DFT results

| crystal | symmetry | system | method | remark | result | lab value |
|---|---|---|---|---|---|---|
| arsenopyrite-type IrN2 | - | - | GAM | - | volume 9.4 Å³/atom | - |
| Cu2Au2Ag | #15 | biaxially strained by +1.5% in the (001) plane | HSE03 | - | density of states within about 0.2 eV of the Fermi level 0.245 states/eV per atom; energy relative to the unstrained cell 3.190 meV/atom; mean in-plane stress, positive in tension 2.196 GPa | - |
| TaPdS2 | R-3m | - | HSE | - | volume 17.7 Å³/atom | - |
| SrOs2O6 | P-31m | - | DFT-LDA | - | elastic constant C44 44.28 GPa; highest zone-centre vibration of the computed cell 672.3 cm⁻¹; Poisson's ratio (Hill average) 0.348; longitudinal speed of sound in a polycrystal 4.485 km/s; transverse speed of sound in a polycrystal 2.167 km/s; elastic Debye temperature 306.3 K | - |
| TiTeSe2S2 | #2 | biaxially strained by +3.6% in the (100) plane | rVV10 | - | lowest optical phonon at the zone centre (negative if imaginary) -114.8 cm⁻¹ | - |
| YMnSi | #129 | - | r²SCAN | - | lattice constant a 3.904 Å; lattice constant c 7.292 Å; density 5.138 g/cm³; mean distance to the nearest neighbour 2.608 Å | a = 3.97, c = 7.15 Å (powder) |
| GaAl3P3Sb | #38 | - | r2SCAN+SOC | - | formation energy -0.53 eV/atom | - |
| Al2Ga2PAs3 | #25 | - | TPSS | doubtful: it includes the strain energy of another functional's geometry | formation energy -0.44 eV/atom | - |
| Zr2WGe2Si4 | #21 | in the unit cell of Ta2WGe2Si4 | r²SCAN | - | phonon-limited resistivity at 300 K 14.8 μΩ cm | - |
| VMoSb4 | #8 | - | TM | - | density of states within about 0.2 eV of the Fermi level 0.534 states/eV per atom | - |
| Ba2SrH3O3Br3 | #146 | ε_[11-20] = +2%, uniaxial | HSE06+BSE | - | refractive index at 589 nm with excitons 1.917 | - |
| Al2B3N5 | #119 | under 10 GPa | vdW-DF-C09 | - | theoretical smallest direct gap 3.292 eV | - |
| In3P2N | #44 | - | r²SCAN | - | formation energy -0.19 eV/atom | - |
| Mn2Ga2Ge | #164 | - | r2SCAN+rVV10 | - | formation energy -0.12 eV/atom | - |
| Ba3TiS4O | R3m | - | r²SCAN | without LO-TO splitting | highest zone-center phonon frequency 777 cm-1 | - |
| Sc2PBi | #194 | under 1.5 GPa | r²SCAN | - | change in volume -1.819 % | - |
| SrAuSi3 | #107 | - | r²SCAN | - | density of states within about 0.2 eV of the Fermi level 0.229 states/eV per atom; Drude plasma energy (mean over directions) 5.066 eV; Drude plasma energy (in the basal plane) 5.966 eV; resistivity times mean free path, ρλ (mean over directions) 18.95 10⁻¹⁶ Ω m²; resistivity times mean free path, ρλ (in the basal plane) 14.14 10⁻¹⁶ Ω m²; resistivity times mean free path, ρλ (along c) 59.27 10⁻¹⁶ Ω m² | - |
| MgScRuCu | #216 | - | MACE-MPA-0 (machine-learned potential) | - | volume 16.0 Å³/atom | - |
| SrRhZnAl2 | #107 | - | HSE | - | lowest optical phonon at the zone centre (negative if imaginary) 105.8 cm⁻¹ | - |
| Ag2HgSiTe4 | #121 | - | PET-OMat-S (machine-learned potential) | - | bulk modulus 38 GPa | - |
| Li3TaSe2Te2 | #35 | - | HSE | - | theoretical smallest direct gap 3.145 eV | - |
| β-cristobalite SiO2 | #122 | - | HSE | - | theoretical smallest direct gap 7.686 eV | SiO2 (P42/mnm): optical gap 8.75 eV (single crystal, 290 K, optical absorption threshold) |
| CuGeP2 | #122 | - | GGA-PBEsol | - | formation energy -0.06 eV/atom | - |
| SnGe2O6 | P-31m | - | r²SCAN | - | mean electron effective mass 0.23 m_e | - |